At the GGA-PBEsol level, MgAu₆Zn₅ in Immm, orthorhombic shows an E_form of -0.3 eV atom⁻¹.
At the BLYP level, YNiIn₂ in Cmcm, orthorhombic shows an E_form of -0.4 eV atom⁻¹.
According to BEEF-vdW, La₃Cu in Imm2, orthorhombic (remark: doubtful: it includes the strain energy of another functional's geometry) has an E_form of -0.1 eV atom⁻¹.
At the SCAN level, Ag₂Zn₂InGaS₆ in P1, triclinic (remark: doubtful: it includes the strain energy of another functional's geometry) shows an E_form of -0.7 eV atom⁻¹.
According to r2SCAN+D3(BJ), K₂PdF₃Br in Amm2, orthorhombic has an E_form of -2.2 eV atom⁻¹.
At the PET-MAD-S 1.6 (machine-learned potential) level, Sr₂Ag₂ZrS₅ in C2/m, monoclinic shows an E_form of -1.6 eV atom⁻¹.
At the AM05 level, BaCu2Se2 in Pnma (remark: doubtful: it includes the strain energy of another functional's geometry) shows an E_form of -0.9 eV atom⁻¹.
At the r²SCAN level, LaAlO3 in C2/c shows an E_form of -3.5 eV atom⁻¹. Measurements on La2Al2O6 (R-3c) find a formation enthalpy of -3588 kJ/mol (298 K).
At the PET-OMAD-S (machine-learned potential) level, Li₂SiS₃ in Cmc2₁, orthorhombic shows an E_form of -1.1 eV atom⁻¹.
At the rev-vdW-DF2 level, W₂SeTe₃ in P2₁/m, monoclinic shows an E_form of -0.2 eV atom⁻¹.
At the r2SCAN+rVV10 level, CoNi in Pnma, orthorhombic (remark: doubtful: it includes the strain energy of another functional's geometry) shows an E_form of 0.0 eV atom⁻¹.
At the BLYP level, Au₃Cu₈ in C2/m, monoclinic (remark: doubtful: it includes the strain energy of another functional's geometry) shows an E_form of 0.0 eV atom⁻¹.
At the vdW-DF-C09 level, IrNiCu₅ in Cm, monoclinic (remark: doubtful: it includes the strain energy of another functional's geometry) shows an E_form of 0.1 eV atom⁻¹.
At the HSE level, YCu₂Zn in Pnma, orthorhombic (remark: doubtful: it includes the strain energy of another functional's geometry) shows an E_form of -0.3 eV atom⁻¹.
At the rev-vdW-DF2 level, Zr2Ir2SiGe in Pmn21 shows an E_form of -1.0 eV atom⁻¹.
At the PET-OMat-S (machine-learned potential) level, VRuTe₃ in R3̄, rhombohedral shows an E_form of -0.2 eV atom⁻¹.
According to r²SCAN, Ni₂AgCu₅ in Pmm2, orthorhombic has an E_form of 0.1 eV atom⁻¹.
At the DFT-LDA level, TaSn₂S₄Se₂ in Cm, monoclinic (remark: doubtful: it includes the strain energy of another functional's geometry) shows an E_form of -0.6 eV atom⁻¹.
At the GGA-PBEsol level, MgHf₁₂In₃ in P4/mmm, tetragonal shows an E_form of -0.1 eV atom⁻¹.
According to r²SCAN, CeTi₂O₆ in P3̄1m, trigonal has an E_form of -3.4 eV atom⁻¹. Measurements on CeTi2O6 (C2/m) find a formation enthalpy of -2949 kJ/mol (298 K, oxide melt drop solution calorimetry).
According to MS1, PtAl₄Ge in P4/mmm, tetragonal (remark: doubtful: it includes the strain energy of another functional's geometry) has an E_form of -0.5 eV atom⁻¹.
At the r²SCAN level, Cu₂ZrS₃ in C2/m, monoclinic shows an E_form of -1.1 eV atom⁻¹.
According to HSE06+D3(BJ), an isolated sheet of TaMoSe₄ in Pmma, orthorhombic (1 ML) (remark: doubtful: it includes the strain energy of another functional's geometry) has an E_form of -0.6 eV atom⁻¹.
At the r2SCAN+rVV10 level, silver lanthanum molybdate (LaAgMo₂O₈) in I4̄, tetragonal (remark: doubtful: it includes the strain energy of another functional's geometry) shows an E_form of -2.4 eV atom⁻¹.
According to r²SCAN, LaTi₂Ga₄ in I4/mmm, tetragonal has an E_form of -0.5 eV atom⁻¹.
According to AM05, TaW₂MoN₄ in P6̄m2, hexagonal (remark: doubtful: it includes the strain energy of another functional's geometry) has an E_form of -0.8 eV atom⁻¹.
At the BLYP level, In₄BiP₃ in Imma, orthorhombic (remark: doubtful: it includes the strain energy of another functional's geometry) shows an E_form of -0.1 eV atom⁻¹.
At the WC level, FeRh₂Al₃ in P4/mmm, tetragonal (remark: doubtful: it includes the strain energy of another functional's geometry) shows an E_form of -0.8 eV atom⁻¹.
According to BEEF-vdW, HP2-silicon disulfide (remark: doubtful: it includes the strain energy of another functional's geometry) has an E_form of -0.7 eV atom⁻¹. In the lab, SiS2 (Ibam) shows a formation enthalpy of -250 kJ/mol, or -0.88 eV/atom (298 K, thermochemical tables).
According to SCAN, Ag12SnGeS2O16 in I-4m2 (remark: doubtful: it includes the strain energy of another functional's geometry) has an E_form of -0.8 eV atom⁻¹.
According to r2SCAN+D3(BJ), InGa₃S₄ in Cm, monoclinic (remark: doubtful: it includes the strain energy of another functional's geometry) has an E_form of -0.8 eV atom⁻¹.
At the DFT-LDA level, Pd₃Zn₂Al₂ in R3̄m, rhombohedral (remark: doubtful: it includes the strain energy of another functional's geometry) shows an E_form of -0.6 eV atom⁻¹.